DFT results

SnGeSi2O8 [Pmmm], In substituting for Sn, 1 in 4; PBE; unit cell dimension a 2.881 Å; unit-cell parameter b 6.320 Å; lattice parameter c 6.404 Å; average distance from the dopant site to its 6 nearest neighbors 2.067 Å; lattice volume change on a per-atom basis 0.686 %
AlSb, (110) film, ca. 9 Å thick, outermost antimony exchanged for arsenic; PBEsol+D3; electron affinity (EA) 4.26 eV
Pt$_4$SeS$_5$Te$_2$, sheet; PBE+D3(BJ); mean nearest-neighbor separation 2.472 Å; vertical distance between the top and bottom atoms 7.713 Å; unit cell dimension a 3.702 Å; unit-cell parameter b 6.409 Å; mean separation ⟨d⟩ between selenium and its 3 closest neighbors 2.510 Å; mean separation ⟨d⟩ between sulfur and its 3 closest neighbors 2.447 Å
RuCo$_2$, (100) film, film thickness ca. 9 Å, Miller–Bravais indices {10-12} in the hexagonal parent, Rh substitution at the outermost Co positions; PBEsol; spin polarization near the Fermi level -12.11 %; largest local magnetic moment (spin contribution) 1.463 μ_B
(1 1 0) Li$_2$O surface [Fm-3m], 4.9 Å slab; PBE+D3(BJ); calculated VBM–CBM gap 3.18 eV; vs measured: bulk Li2O (Fm-3m): band gap 8.0 eV
WMo2, (110) film, about 9 Å thick, with Nb for the outermost Mo; PBEsol; calculated VBM–CBM gap 0.00 eV
α-SnO; rev-vdW-DF2; E$_{form}$ -1.45 eV per atom; vs measured: formation enthalpy -285.8 kJ/mol (298 K, Barin thermochemical tables)
(1 1 0) OsRuB$_4$ surface [Pmm2], 7.3 Å slab; PBEsol; DOS within ~0.2 eV of E$_F$ 0.299 states/eV per atom
(1 0 0) ScGaO$_3$ surface [C2/m], 19.0 Å slab; PBE; electron affinity (EA) 3.08 eV
(0 0 1) RbBSe$_3$ surface [P2$_1$/c], 8.9 Å slab; PBE (remark: doubtful: it includes the strain energy of another functional's geometry); surface energy per unit area 0.25 J m⁻²
(1 1 0) rutile-type SiO$_2$ surface, 15.0 Å slab; LDA; ionization potential (IP) 8.22 eV; vs measured: SiO2 (amorphous): ionisation energy 9.4 eV
HfTiGe$_2$Si$_2$ [C2]; MACE-MPA-0 (machine-learned potential); V/N 16.0 Å^3/atom
MgHfN$_2$ [I-42d]; PBEsol (remark: doubtful: it includes the strain energy of another functional's geometry); E$_{form}$ -1.32 eV per atom
(11-20) SrCd$_2$PSb surface [P3m1], 6.8 Å slab; PBEsol; surface energy per unit area 0.60 J m⁻²
ZnAl$_3$C$_3$ [R3m], $\mathrm{V_{C}}^{0}$ (next to 3 Al and 3 Zn), cell size N$_{atoms}$ = 28; PBEsol; mean outward displacement of first-shell atoms from the defect site 0.231 Å; maximum host-atom displacement Δr$_{max}$ 0.241 Å
WMoSe$_4$ [Pmma], sheet, layer count 2; PBE0@PBE; calculated VBM–CBM gap 2.33 eV; vs measured: Mo0.5W0.5Se2 (monolayer, P63/mmc): optical gap 1.65 eV (monolayer, 12 K, photoluminescence)